First-principles data

Within vdW-DF3-opt1, Sr3Sc2O6 [I4/mmm] (+2.4% biaxial strain in the (001) plane, other dimensions held) is found to have a calculated bandgap energy of 2.6 eV. MgCu2In2S5 [Cm, #8] (+4.5% biaxial strain parallel to (010), zero out-of-plane strain) was studied in HSE03, where its calculated bandgap energy equals 0.8 eV. Ti2GaN [R3m, #160] was studied in rSCAN, where its calculated bandgap energy equals 0.0 eV. Within PBEsol, TaRh2 [Cmcm, #63] (-3.6% biaxial strain parallel to (010), zero out-of-plane strain) is found to have a calculated bandgap energy of 0.0 eV. Within HSE06, TlHF2 [R-3m, #166] (under uniaxial strain of -0.5% in the [0001] direction) is found to have a calculated bandgap energy of 4.8 eV. roquesite (copper indium sulfide) was studied in r2SCAN, where its calculated bandgap energy equals 0.4 eV. When it is measured, the band gap is 1.55 eV (chalcopyrite, single crystal, optical absorption). Within LDA, HfV2C2 [Immm, #71] is found to have a calculated bandgap energy of 0.0 eV. Within HSE06, CsLaIn2I6 [R3, #146] is found to have a calculated bandgap energy of 3.0 eV. Within r²SCAN0, In2AlPSb2 [Cm, #8] is found to have a calculated bandgap energy of 1.8 eV. IrGaS [Pmn21, #31] was studied in DD-RSH-CAM, where its calculated bandgap energy equals 1.0 eV. Within BLYP, Ti2Cu2C [R-3m, #166] is found to have a calculated bandgap energy of 0.0 eV. Within HSE06, InGa5B2P8 [R3m, #160] is found to have a calculated bandgap energy of 0.8 eV.